formula, space group, system, functional, remark, result, measured
Ti3S2Se4, P3m1, +1% biaxial strain in the (0001) plane, HSE06+D3(BJ), -, calculated energy gap 0.0 eV, -
NbCrC2, "P4/mmm, no. 123", -, r²SCAN+SOC, -, "electronic density of states near the Fermi level (within about 0.4 eV) 0.312 states/eV per atom; highest spin magnetic moment among all atomic sites 2.594 μB; maximum magnitude of the site-projected orbital moment 0.020 μB; energy of mixing ΔE_mix (reference states: NbC and CrC, both in space group Fm-3m) 30.15 meV atom⁻¹", -
InGa3Te2Se2, "R3m, no. 160", +1% biaxial strain in the (0001) plane, r²SCAN+D3(BJ), -, "calculated direct gap Eg,dir 0.434 eV", -
In4PSb3, "R3m, no. 160", -4.5% biaxial strain in the (0001) plane, HSE, -, electronic density of states near the Fermi level (within about 0.2 eV) 0.028 states/eV per atom; E(ε) − E(0) 45.02 meV atom⁻¹; half-trace of the in-plane stress tensor (compression negative) -5.192 GPa, -
BaTiP2, "R-3m, no. 166", on the lattice of BaZrP2, vdW-DF-C09, -, lowest zone-centre optic mode frequency (negative when imaginary) 94.77 1/cm, -
Pd2Ge, "P4/nmm, no. 129", -, DFT-LDA, -, V/N 15 A^3/atom, -
calcium magnesium silicide (CaMgSi), "F-43m, no. 216", -, GGA-PBEsol, -, B0 46 GPa, -
Pd2HfGe2, "I4/mmm, no. 139", -, PET-OMat-S (machine-learned potential), doubtful: the cell is unstable against strain in DFT, second-order elastic constant C11 113.2 GPa; second-order elastic constant C12 172.9 GPa; second-order elastic constant C13 125.7 GPa; second-order elastic constant C33 203.5 GPa; second-order elastic constant C44 17.47 GPa, -
NaRhTe2, "R-3m, no. 166", -, HSE, -, theoretical density 6.263 g/cm^3; nearest-neighbor distance averaged over all atoms 2.818 Å; a 4.013 Å; lattice constant c 21.73 Å; average Na-site bond length (6 nearest neighbors) 3.261 Å, -
TiV3NiZn, "I4/mmm, no. 139", -, HSEsol, -, V/N 13 A^3/atom, -
Ba2Cd3Ge, R-3m, -, GGA-PBEsol, -, V/N 27 A^3/atom, -
Li3TaSe2Te2, Cmm2, -, GGA-PBEsol, -, "lowest zone-centre optic mode frequency (negative when imaginary) 34.45 1/cm; average high-frequency dielectric constant 4.012; n_avg (long-wavelength limit, mean over directions) 2.003", -
Mg2Zn3S5, "I4/mmm, no. 139", -, GGA-PBEsol, -, V/N 16 A^3/atom, -
Si5C, "P-6m2, no. 187", -3% uniaxial strain along [1-100], SCAN, -, electronic density of states near the Fermi level (within about 0.4 eV) 0.110 states/eV per atom, -
Cs2MnF5, "P4/mmm, no. 123", -, r²SCAN, -, formation enthalpy -3.0 eV per atom, -
Ta3Rh, "Pm-3n, no. 223", -, GGA-PBEsol, -, electronic density of states near the Fermi level (within about 0.2 eV) 0.507 states/eV per atom, -
V4Pt, R-3m, -, DFT-LDA, doubtful: it includes the strain energy of another functional's geometry, formation enthalpy -0.3 eV per atom, -
V6PtAl, "Pm-3, no. 200", -, PET-MAD-S 1.6 (machine-learned potential), without LO-TO splitting, maximum zone-center phonon frequency (no LO-TO splitting) 357 1/cm, -
white tin (tin), -, -, DFT-LDA, -, V/N 26 A^3/atom, volume 27.05 Å³/atom (diffraction)
YPd2Al3, "P6/mmm, no. 191", -, r²SCAN, -, theoretical density 6.069 g/cm^3; nearest-neighbor distance averaged over all atoms 2.691 Å; a 5.364 Å; lattice constant c 4.201 Å; average Pd-site bond length (6 nearest neighbors) 2.610 Å, -
CaGa2TiO6, "R3, no. 146", -, G0W0+BSE, -, Eb (lowest direct exciton) 0.972 eV; lowest optically allowed excitonic transition energy 4.856 eV; index of refraction n at a wavelength of 589 nm accounting for electron-hole attraction 2.133, -
KGeP, R3m, -, GGA-PBEsol, -, V/N 25 A^3/atom, -
Pb3Sn2SeTe4, "I4mm, no. 107", -, optB88-vdW, doubtful: it includes the strain energy of another functional's geometry, formation enthalpy -0.4 eV per atom, -
perovskite Ti3AlC, -, -1.2% biaxial strain in the (001) plane, HSE, -, lowest zone-centre optic mode frequency (negative when imaginary) 217.4 1/cm, -